ZrSnS3 [Pnma]
functional: r²SCANh
V/N: 25.0 Å^3/atom
experiment: volume 23.63 Å³/atom (295 K, diffraction)

Cs4Ge(P2Se6)2 [Pca21]
functional: PBEsol
remark: it relaxed far from the starting structure
V/N: 31.8 Å^3/atom
experiment: volume 32.01 Å³/atom (293 K, diffraction)

L10 AlTi
functional: r²SCAN+D4
V/N: 16.0 Å^3/atom

phenacite-type Ge3N4
functional: OFR2
V/N: 12.4 Å^3/atom

La3Si2 [#127]
functional: RPBE
V/N: 28.7 Å^3/atom

ScSI [#59]
functional: PBE
V/N: 33.6 Å^3/atom

alpha-GeTe [R3m]
functional: rVV10
V/N: 29.4 Å^3/atom
experiment: GeTe (Fm-3m): volume 27.27 Å³/atom (diffraction)

CeOs4P12 [Im-3]
functional: optB88-vdW
V/N: 15.9 Å^3/atom

Ti3O7H2 [#12]
functional: revPBE
V/N: 12.7 Å^3/atom
experiment: volume 11.31 Å³/atom (300 K, diffraction)

Ru2Si3 [#60]
functional: PBE
V/N: 13.9 Å^3/atom
experiment: volume 13.45 Å³/atom (diffraction)

orthorhombic PdSe2
functional: RPBE
remark: it relaxed far from the starting structure
V/N: 36.4 Å^3/atom
experiment: volume 21.20 Å³/atom (diffraction)

Hg3Bi2S2Cl8 [#12]
functional: SCAN
V/N: 27.0 Å^3/atom
experiment: volume 26.40 Å³/atom (293 K, diffraction)